DFT results

Formula & Space group & Case & Theory & Remark & Result & experiment \\
\hline
MoSeTe & P-6m2 & - & SevenNet-l3i5+D3(BJ) (machine-learned potential) & - & lowest optical phonon frequency at Γ (imaginary shown as negative) 14.98 cm-1 & - \\
HfNbTi2O8 & Pmmm & +2% biaxial strain in the (001) plane & r²SCAN & - & computed bandgap 0.0 eV & - \\
TaSi3C2Ge2 & P3m1 & - & LDA & - & mean density of states in a window of roughly ±0.2 eV centred on E_F 0.371 states/eV per atom & - \\
BaCaZr2O6 & P4/mmm & - & GGA-PBEsol & - & formation energy per atom -3.3 eV atom⁻¹ & - \\
Ge3Si3N8 & R-3m & +3.6% uniaxial strain along [1-100] & HSE06@PBE & - & computed bandgap 2.7 eV & - \\
InGaPAs & R3m & -1% biaxial strain in the (0001) plane & PET-OMat-S (machine-learned potential) & - & lowest optical phonon frequency at Γ (imaginary shown as negative) 53.53 cm-1 & - \\
YPdGe & F-43m & - & r²SCAN & without LO-TO splitting & highest-frequency Γ mode without LO–TO splitting 179 cm-1 & - \\
Mg2ZnO3 & P-3m1 & - & BLYP & - & conduction-band effective mass 0.33 m₀ & - \\
Sb2STe2 & - & sheet & PBE+D3(BJ) & doubtful & ionization energy 5.7 eV & - \\
Ga2NSb & R3m & - & GGA-PBE & - & lowest optical phonon frequency at Γ (imaginary shown as negative) 59.02 cm-1 & - \\
CdAl2O4 & Fd-3m & on the lattice of CdGa2O4 & r²SCAN & doubtful & hole eff. mass (directional harmonic avg.) 0.771 m₀ & - \\
Rb4TiSe4 & P-43m & - & optB88-vdW & doubtful: it includes the strain energy of another functional's geometry & formation energy per atom -1.3 eV atom⁻¹ & - \\
Cu2InGaO4 & P2/m & - & GGA-PBE & - & conduction-band effective mass 0.46 m₀ & - \\
ScZnInO4 & R3m & - & GGA-PBE & doubtful & hole eff. mass (directional harmonic avg.) 2.029 m₀ & - \\
RhPtPb4 & Cmme & - & GGA-PBE & - & longest Pt bond length in the first coordination shell 3.054 angstrom & - \\
CdCl2 & R-3m & +1.5% uniaxial strain along [1-100] & HSE06@PBE & - & computed min. direct gap 4.850 eV & unstrained CdCl2 (R-3m): band gap 6.4 eV (single crystal, near-normal-incidence reflectance) \\